In5N2As3 (C2)
functional: r2SCAN
energy of formation: -0.2 eV per atom

Y2Se2Te (I-4m2)
functional: SevenNet-0 (machine-learned potential)
energy of formation: -1.5 eV per atom

trigonal MnBi2Se4
functional: rev-vdW-DF2
energy of formation: -0.4 eV per atom

Ni2SO (P4/mmm)
functional: r2SCAN
remark: doubtful: it includes the strain energy of another functional's geometry
energy of formation: -0.4 eV per atom

RuCoAl2 (P4/mmm)
functional: r2SCAN
energy of formation: -0.6 eV per atom

monoclinic Mg1 Se1 Te2 Zn2 (Cm)
functional: r2SCAN
energy of formation: -0.8 eV per atom

orthorhombic Be1 Cd1 Se1 Te1 (Amm2)
functional: PBEsol
energy of formation: -0.2 eV per atom

orthorhombic N1 O2 Sr1 Ta1 (Ama2)
functional: PBE
remark: doubtful: it includes the strain energy of another functional's geometry
energy of formation: -2.4 eV per atom

trigonal Cd2 S3 Se1 Zn2 (P3m1)
functional: PET-OMAD-S (machine-learned potential)
energy of formation: -0.7 eV per atom

monoclinic Cd1 Cr2 O7 Sr2 (C2/c)
functional: PBE+U
energy of formation: -2.3 eV per atom

Hf3SnO8 (P-4m2)
functional: PBE
remark: doubtful: it includes the strain energy of another functional's geometry
energy of formation: -3.0 eV per atom

trigonal Ge2 S5 Sc2 (P-3m1)
functional: LDA
energy of formation: -1.3 eV per atom

trigonal Al3 As2 Sb1 (P3m1)
functional: PET-OMAD-S (machine-learned potential)
energy of formation: -0.3 eV per atom

Bi2SbSe3 (P3m1)
functional: PBE+D3(BJ)
energy of formation: -0.3 eV per atom

HfTiCu2Ge2 (Cmmm)
functional: PBEsol
energy of formation: -0.5 eV per atom

rhombohedral C8 Si7 Ta1 (R3m)
functional: PET-MAD-S 1.6 (machine-learned potential)
energy of formation: -0.3 eV per atom

orthorhombic F3 N3 Pb2 Ru2 (Fmm2)
functional: PBE
energy of formation: -0.5 eV per atom

hexagonal chromium mononitride (CrN) (P-6m2)
functional: MS2
energy of formation: -0.4 eV per atom
observed: CrN (cubic, Fm-3m): formation enthalpy -124 kJ/mol

Cu2SnO4 (Fd-3m)
functional: PBEsol
energy of formation: -0.9 eV per atom

tetragonal Co1 Ga3 (P42/mnm)
functional: WC
remark: doubtful: it includes the strain energy of another functional's geometry
energy of formation: -0.3 eV per atom
observed: formation enthalpy -118 kJ/mol (give or take 0.023, by high-temperature direct synthesis calorimetry)

orthorhombic C1 Si1 Sn1 Ta1 (Pmn21)
functional: r2SCAN
remark: doubtful: it includes the strain energy of another functional's geometry
energy of formation: 0.3 eV per atom

orthorhombic Co1 Dy2 Ge1 Si3 (Cmcm)
functional: PBE
energy of formation: -0.6 eV per atom

hexagonal Ag1 Li1 O4 S1 (P63)
functional: r2SCAN
remark: doubtful: it includes the strain energy of another functional's geometry
energy of formation: -1.5 eV per atom

rhombohedral Ga1 In2 N5 Sc2 (R3m)
functional: r2SCAN
remark: doubtful: it includes the strain energy of another functional's geometry
energy of formation: -0.8 eV per atom

orthorhombic Hf1 O6 Sr2 Zr1 (Amm2)
functional: r2SCAN
remark: doubtful: it includes the strain energy of another functional's geometry
energy of formation: -3.7 eV per atom

orthorhombic Ge1 Nb1 Si3 Ti1 (C222)
functional: PET-OMat-S (machine-learned potential)
energy of formation: -0.5 eV per atom

Ruddlesden-Popper Ba3Zr2S7 (I4/mmm)
functional: MACE-MPA-0 (machine-learned potential)
energy of formation: -1.9 eV per atom

MgTiO3 (I4/mcm)
functional: PBE
remark: doubtful
energy of formation: -2.7 eV per atom
observed: MgTiO3 (geikielite, R-3): formation enthalpy -375.8 kcal/mol

tetragonal O6 Pb1 Si1 Ti2 (P4/mmm)
functional: MACE-MPA-0 (machine-learned potential)
energy of formation: -2.1 eV per atom

tetragonal Ba3 S4 Te3 Zr2 (I4mm)
functional: LAK
remark: doubtful: it includes the strain energy of another functional's geometry
energy of formation: -1.8 eV per atom

orthorhombic Ge2 Ni1 Pd1 (Pmn21)
functional: PET-OMat-S (machine-learned potential)
energy of formation: -0.3 eV per atom

trigonal Li1 Mo1 O8 P2 (P3)
functional: PBE
energy of formation: -2.1 eV per atom